DFT results

Be3HgS4 [P-43m] by PET-OMAD-S (machine-learned potential) -> arithmetic mean of the Voigt and Reuss shear moduli 41.24 GPa, aggregate Young's modulus Y (VRH) 106.6 GPa, c11 126.3 GPa, c12 65.16 GPa, c44 50.42 GPa, VRH Poisson's ratio 0.292
MgZrCoIn [F-43m] by SevenNet-0 (machine-learned potential) -> arithmetic mean of the Voigt and Reuss shear moduli 15.84 GPa, aggregate Young's modulus Y (VRH) 45.42 GPa, c11 122.3 GPa, c12 110.2 GPa, c44 29.46 GPa, VRH Poisson's ratio 0.434
Zr2Nb2FeCo [P42_12] by PET-OMat-S (machine-learned potential) -> arithmetic mean of the Voigt and Reuss shear moduli 22.55 GPa, aggregate Young's modulus Y (VRH) 64.19 GPa, c11 177.5 GPa, c12 154.4 GPa, c13 104.5 GPa, c33 182.3 GPa
NiPtBi2O8 [P2/m] by PET-OMat-S (machine-learned potential) -> arithmetic mean of the Voigt and Reuss shear moduli 67.68 GPa, aggregate Young's modulus Y (VRH) 174.5 GPa, VRH Poisson's ratio 0.289, polycrystalline longitudinal sound velocity 5.128 km/s, vt (polycrystal) 2.793 km/s, Debye temperature from elastic constants 397.0 K
Mn4CuC2As [P-6m2], on the lattice of Mn4AuC2As by PET-OMat-S (machine-learned potential) -> arithmetic mean of the Voigt and Reuss shear moduli 42.75 GPa, aggregate Young's modulus Y (VRH) 115.0 GPa, c11 224.1 GPa, c12 108.3 GPa, c13 85.52 GPa, c33 146.8 GPa
TiSiC2 [P6_3mc] by PET-OMat-S (machine-learned potential) -> arithmetic mean of the Voigt and Reuss shear moduli 75.07 GPa, aggregate Young's modulus Y (VRH) 196.8 GPa, c11 317.4 GPa, c12 109.2 GPa, c13 90.05 GPa, c33 343.9 GPa
Hf2SnSe6 [P-31m] by PET-OMat-S+D3(BJ) (machine-learned potential) -> arithmetic mean of the Voigt and Reuss shear moduli 21.62 GPa, aggregate Young's modulus Y (VRH) 54.47 GPa, c11 99.45 GPa, c12 35.11 GPa, c13 15.47 GPa, c33 44.11 GPa
MoW6Al [P4/mmm] by EAM (force field) -> arithmetic mean of the Voigt and Reuss shear moduli 119.7 GPa, aggregate Young's modulus Y (VRH) 309.9 GPa, c11 415.4 GPa, c12 166.7 GPa, c13 174.0 GPa, c33 399.3 GPa
MgBeMn2Te4 [Cm] by DFT (PBEsol) -> arithmetic mean of the Voigt and Reuss shear moduli 13.31 GPa, aggregate Young's modulus Y (VRH) 36.15 GPa, largest local spin magnetic moment μ_spin 4.116 μB, VRH Poisson's ratio 0.358, polycrystalline longitudinal sound velocity 3.533 km/s, vt (polycrystal) 1.662 km/s
Na2WF6 [Immm] by SevenNet-l3i5 (machine-learned potential) -> arithmetic mean of the Voigt and Reuss shear moduli 24.26 GPa, aggregate Young's modulus Y (VRH) 63.02 GPa, VRH Poisson's ratio 0.299, polycrystalline longitudinal sound velocity 4.158 km/s, vt (polycrystal) 2.227 km/s, Debye temperature from elastic constants 315.2 K
antifluorite Mg2Ge [Fm-3m], on the lattice of Mg2Si by PET-OMat-S (machine-learned potential) -> arithmetic mean of the Voigt and Reuss shear moduli 40.36 GPa, aggregate Young's modulus Y (VRH) 98.27 GPa, c11 114.1 GPa, c12 29.93 GPa, c44 39.26 GPa, VRH Poisson's ratio 0.217 [lab value: unstrained Mg2Ge (Fm-3m): shear modulus = 46.8 GPa (Voigt average from measured stiffnesses), C11 = 117.9 GPa (sound velocities), C12 = 23 GPa (sound velocities), C44 = 46.5 GPa]
Sr2CoH5 [I4mm], on the lattice of Sr2IrH5 by MACE-MPA-0 (machine-learned potential) -> arithmetic mean of the Voigt and Reuss shear moduli 25.41 GPa, aggregate Young's modulus Y (VRH) 60.58 GPa, c11 65.68 GPa, c12 24.64 GPa, c13 10.09 GPa, c33 74.27 GPa
Pb3Te4 [C2/m] by DFT (PBEsol) -> arithmetic mean of the Voigt and Reuss shear moduli 15.03 GPa, aggregate Young's modulus Y (VRH) 38.49 GPa, VRH Poisson's ratio 0.281, polycrystalline longitudinal sound velocity 2.507 km/s, vt (polycrystal) 1.384 km/s, Debye temperature from elastic constants 141.4 K
ordered Hg0.8Zn0.2Se0.2Te0.8 [R3m] by Stillinger-Weber (force field) -> arithmetic mean of the Voigt and Reuss shear moduli 16.14 GPa, aggregate Young's modulus Y (VRH) 43.40 GPa, c11 72.23 GPa, c12 36.51 GPa, c13 32.65 GPa, c33 69.78 GPa
Ba2VInAl2S8 [P-42m] by PET-OMat-S (machine-learned potential) -> arithmetic mean of the Voigt and Reuss shear moduli 15.84 GPa, aggregate Young's modulus Y (VRH) 40.22 GPa, c11 50.49 GPa, c12 14.81 GPa, c13 14.20 GPa, c33 79.01 GPa
Fe4Co3NiB4 [Amm2] by PET-OMat-S (machine-learned potential) -> arithmetic mean of the Voigt and Reuss shear moduli 117.2 GPa, aggregate Young's modulus Y (VRH) 301.8 GPa, VRH Poisson's ratio 0.288, polycrystalline longitudinal sound velocity 7.080 km/s, vt (polycrystal) 3.862 km/s, Debye temperature from elastic constants 620.1 K